First-principles data

Task: estimate the vdW-DF-C09 result for SiV2MoO10 [P-4].
Answer: V/N 11.7 Å³/atom

Q: What does GGA-PBEsol give for ordered Sn0.375Si0.625 [P-43m, No. 215]?
A: The V/N is 25.0 Å³/atom.

Task: estimate the PET-MAD-S 1.6 (machine-learned potential) result for ordered MgGe0.5Si0.5N2 [Pc, No. 7].
Answer: V/N 11.2 Å³/atom

Task: estimate the SevenNet-0 (machine-learned potential) result for HfZrSi2 [P21/m].
Answer: V/N 17.5 Å³/atom

Q: What does MACE-MPA-0+D3(BJ) (machine-learned potential) give for fergusonite yttrium orthoniobate?
A: The V/N is 12.6 Å³/atom.
As measured, it has a volume of 12.22 Å³/atom (diffraction).

Task: estimate the GGA-PBEsol result for ZnPbS2 [R3m, No. 160].
Answer: V/N 23.3 Å³/atom

Task: estimate the PET-OMAD-S+D3(BJ) (machine-learned potential) result for Al2YScN4 [P3m1, No. 156].
Answer: V/N 12.9 Å³/atom

Task: estimate the GGA-PBE result for Hg2GeSe4 [C2].
Answer: V/N 28.3 Å³/atom
Experiment gives Hg2GeSe4 (I-4) a volume of 25.93 Å³/atom (diffraction).

Task: estimate the r²SCAN result for Pt4Bi5P3 [R3].
Answer: V/N 21.8 Å³/atom

Task: estimate the PBE+D4 result for CdCaPCl [P-6m2].
Answer: V/N 27.1 Å³/atom

Task: estimate the GGA-PBEsol result for AgTaS3 [Cmcm].
Answer: V/N 17.9 Å³/atom
Experiment gives it a volume of 18.39 Å³/atom (diffraction).

Task: estimate the MACE-MPA-0 (machine-learned potential) result for CsAlSO [Imma].
Answer: V/N 24.4 Å³/atom

Task: estimate the LDA result for 1T-TiSe2 [P-3m1].
Answer: V/N 20.1 Å³/atom
Measurements on it find a volume of 21.60 Å³/atom (diffraction).

Q: What does GGA-PBEsol give for CoIr3 [Pm-3m]?
A: The V/N is 13.2 Å³/atom.

Q: What does GGA-PBEsol give for scheelite-type lutetium vanadate?
A: The V/N is 11.2 Å³/atom.
As measured, LuVO4 (I41/amd) has a volume of 12.80 Å³/atom (298 K, diffraction).

Task: estimate the LDA result for Si4Ge3C [P-43m].
Answer: V/N 17.4 Å³/atom

Q: What does WC give for AgAu [P4/mmm]?
A: The V/N is 16.9 Å³/atom.

Q: What does r2SCAN+D3(BJ) give for WReS4 [C2/m]?
A: The V/N is 17.8 Å³/atom.

Task: estimate the GGA-PBE result for NbSc [P-6m2, No. 187].
Answer: V/N 20.6 Å³/atom

Task: estimate the PBE+D3(BJ) result for PtZrSe4 [P2/m, No. 10].
Answer: V/N 22.2 Å³/atom

Task: estimate the vdW-DF-cx result for AgSiF6 [P-1, No. 2].
Answer: V/N 11.9 Å³/atom

Task: estimate the GGA-PBE result for RbNaH2 [P4/mmm].
Answer: V/N 21.6 Å³/atom

Q: What does GGA-PBE give for rock-salt InN [Fm-3m]?
A: The V/N is 13.0 Å³/atom.
Measurements on InN (P63mc) find a volume of 15.39 Å³/atom (diffraction).

Task: estimate the GGA-PBE result for ordered In0.25Ga0.5Al0.25P [C2, No. 5].
Answer: V/N 22.5 Å³/atom

Q: What does GGA-PBEsol give for Co6TiSi3Ge3 [P3m1, No. 156]?
A: The V/N is 11.9 Å³/atom.

Task: estimate the GFN1-xTB (tight binding) result for ordered Sn0.25Si0.25Ge0.5 [P-4m2, No. 115].
Answer: V/N 25.2 Å³/atom

Task: estimate the PBE+D3(BJ) result for MgBrI [P3m1, No. 156].
Answer: V/N 29.9 Å³/atom

Q: What does PET-OMat-S (machine-learned potential) give for GaAl3BAs5 [R3m, No. 160]?
A: The V/N is 21.7 Å³/atom.

Task: estimate the revPBE result for α-LiGaO2 [R-3m].
Answer: V/N 9.4 Å³/atom
As measured, LiGaO2 (Pna21) has a volume of 10.75 Å³/atom (diffraction).

Q: What does Stillinger-Weber (force field) give for zinc blende ZnTe?
A: The V/N is 28.4 Å³/atom.
Experiment gives it a volume of 28.08 Å³/atom (diffraction).

Q: What does GGA-PBEsol give for In3Al2AsSb4 [R3m]?
A: The V/N is 31.1 Å³/atom.

Q: What does GGA-PBEsol give for AgCu3Ni2 [Amm2, No. 38]?
A: The V/N is 11.9 Å³/atom.